ordered Sc₀.₅In₀.₅N in R3̄m, rhombohedral was studied in PET-OMat-S (machine-learned potential), where its volume per atom equals 12 Å^3/atom. As measured, Ag (Fm-3m) has a volume of 16.87 Å³/atom (diffraction). Within PBEsol, Ag in Fm-3m is found to have a volume per atom of 17 Å^3/atom.